| Formula | Symmetry | Case | Method | Remark | Result | measured |
|---|---|---|---|---|---|---|
| monoclinic HgZn₃S₄ | Cm | (0 1 0) surface, film 7.9 angstroms in thickness | PET-OMat-S (machine-learned potential) | - | E_surf 0.26 J m-2 | - |
| rhombohedral SrCaBr₄ | R3̄m | (112̄0) surface, film 7.8 angstroms in thickness | LDA | - | ionization potential 5.40 eV | - |
| β-germanium(IV) nitride | P6₃/m | - | HSE06 | - | calculated energy band gap 3.24 eV | - |
| InGaSe2 | Cm | sheet, 2 layers | PBEsol+D3 | doubtful | ionization potential 5.22 eV | - |
| rock-salt MgSe | Fm-3m | (001) surface, 13.6 Å film | rSCAN | - | ionization potential 5.60 eV | - |
| orthorhombic NiCuO₄ | Imma | (1 1 0) surface, film 6.0 angstroms in thickness | PBEsol | - | total magnetic moment per atom 0.17 μB per atom | - |
| monoclinic HfTiSe₄ | C2/m | - | rVV10 | - | heat of formation -1.17 eV per atom | - |
| rhombohedral CsGeBr3 | R3m | Al substituting for Ge, 1 in 7 | PBEsol | doubtful | total magnetization of the cell 0.999 μ_B | - |
| orthorhombic InAlPAs | Pmm2 | As_In⁰, supercell size: 32 atoms | HSE06@PBE | - | calculated max. energy gap near EF 0.738 eV; calculated ε(lowest unoccupied) − ε(highest occupied) 0.738 eV | - |
| SnSTe | Pm | sheet, 2 layers | LDA | - | DOS within ~0.2 eV of EF 0.339 states/eV per atom | - |
| magnesia (MgO) | - | (1 1 0) surface, film 10.4 angstroms in thickness | PBE0@PBE | - | calculated smallest valence-to-conduction band gap at the same k-point 4.448 eV | bulk MgO (Fm-3m): band gap 7.8 eV |
| Ge3Si3N8 | C2 | neutral Ge vacancy (site 1 of 2), 28-atom cell | PBE0 | doubtful | calculated max. energy gap near EF 2.103 eV | - |
| In3P2As | P3m1 | (11-20) surface, 8.3 Å film | revPBE+D3(BJ) | doubtful: it includes the strain energy of another functional's geometry | E_surf 0.83 J m-2 | - |
| PtTe | R-3m | (11-20) surface, 6.0 Å film | PW91 | - | vacuum work function 4.57 eV | - |
| orthorhombic NiGe | Pnma | (010) surface, 3.4 Å film | LDA | - | vacuum work function 4.75 eV | - |
| Ga2Te5 | I4/m | (100) surface, 3.9 Å film | LDA | - | vacuum work function 5.76 eV | - |